Crystal  Space group  System  Method  Remark  Result  lab value
Cd<sub>5</sub>Zn(OH)S<sub>5</sub>Cl  P2<sub>1</sub>/m, #11  -  HSE06+D3  -  E<sub>f</sub> -0.87 eV per atom  -
NbRu  P4/mmm  -  r2SCAN meta-GGA  -  V/N 15.8 Å³/atom  volume = 15.21 Å³/atom (diffraction)
WO<sub>3</sub>  P2/c, #13  -  r2SCAN meta-GGA  -  magnetic moment 0.00 μ_B/atom  -
Li<sub>4</sub>MgGa<sub>2</sub>SnO<sub>8</sub>  P4<sub>3</sub>2<sub>1</sub>2, #96  -  r2SCAN meta-GGA  -  E<sub>f</sub> -2.22 eV per atom  -
Cr<sub>3</sub>Ir<sub>2</sub>Au<sub>2</sub>  P4/mmm, #123  -  r2SCAN meta-GGA  -  largest atomic magnetic moment 3.08 μB; volume magnetization μ<sub>0M</sub> 0.00 T; unsigned degree of spin polarisation at E<sub>F</sub> 0.00 %; E(lowest non-FM order) − E(FM) -245 meV per magnetic atom  -
PtSnGe  Cmce, #64  -  r2SCAN meta-GGA  -  incompressibility 117 GPa  -
Na<sub>3</sub>PtAg<sub>2</sub>Sn<sub>3</sub>  P-62m, #189  (11-20) surface  r2SCAN meta-GGA  -  surface energy γ 0.61 J m⁻²  -
Ni9Pd2B10  C2/m  -  r2SCAN meta-GGA  -  V/N 8.6 Å³/atom  -
InGaS<sub>3</sub>  Pnnm, #58  -  r2SCAN+rVV10  -  calculated band gap E<sub>g</sub> 2.21 eV  InGaS3 (P61): band gap = 2.73 eV (imaging spectroscopic ellipsometry)
Ti16Ru15Te  Fm-3m  -  r2SCAN meta-GGA  -  E<sub>f</sub> -0.74 eV per atom  -
Li<sub>5</sub>Mn<sub>11</sub>O<sub>24</sub>  C2/m, #12  -  r2SCAN+U  -  V/N 10.3 Å³/atom  -
Ba<sub>7</sub>Cu<sub>4</sub>Ir<sub>4</sub>SbO<sub>24</sub>  P1, #1  -  r2SCAN+U  -  incompressibility 113 GPa  -
MgIr  P6<sub>3</sub>/mmc, #194  -  r2SCAN meta-GGA  the magnetic order is undecided  magnetic moment 0.19 μ_B/atom  -
Zr<sub>3</sub>Fe<sub>4</sub>Al<sub>12</sub>  P6<sub>3</sub>/mmc, #194  -  r2SCAN meta-GGA  -  E<sub>f</sub> -0.42 eV per atom  -
PdV<sub>2</sub>O<sub>6</sub>  C2/c, #15  (11-1) surface  r2SCAN+U+rVV10  perhaps lowered by a distortion  surface energy γ 0.67 J m⁻²  -
SrAl<sub>2</sub>ThO<sub>6</sub>  Cmcm, #63  -  r2SCAN meta-GGA  -  calculated band gap E<sub>g</sub> 4.79 eV  -
Be<sub>2</sub>BPN<sub>4</sub>  P2<sub>1</sub>/c, #14  -  r2SCAN meta-GGA  -  magnetic moment 0.00 μ_B/atom  -
NaCuTa<sub>2</sub>S<sub>4</sub>  R3m, #160  -  HSEsol  -  calculated band gap E<sub>g</sub> 0.52 eV  -
Y2RhSe  R-3m  -  r2SCAN meta-GGA  -  incompressibility 79 GPa  -
Zn<sub>16</sub>ReP<sub>7</sub>N<sub>24</sub>  Cm, #8  -  r2SCANh  -  calculated E<sub>g</sub>^SOC 1.80 eV; crystal density 5.82 g/cm^3; energy above the lowest-energy combination of other phases 26 meV/atom  -
Na2Ti2Ge2O  I4/mmm  face: (0 0 1)  r2SCAN meta-GGA  -  contribution of {001} to the surface area of the equilibrium crystal shape (ECS) 55 %  -
B2 SrO  -  -  r2SCAN meta-GGA  -  V/N 14.9 Å³/atom  SrO (Fm-3m): volume = 17.01 Å³/atom (diffraction)
Zr3TiIn4Si6Te2  Pm  -  r2SCAN+rVV10  -  magnetic moment 0.00 μ_B/atom  -
Na<sub>2</sub>MoO<sub>4</sub>  R-3, #148  -  HSE06 hybrid DFT  -  calculated band gap E<sub>g</sub> 6.18 eV  Na2MoO4 (Fd-3m): optical gap = 4.57 eV (absorption edge from [F(R)hv]^2 plot, UV-Vis diffuse reflectance)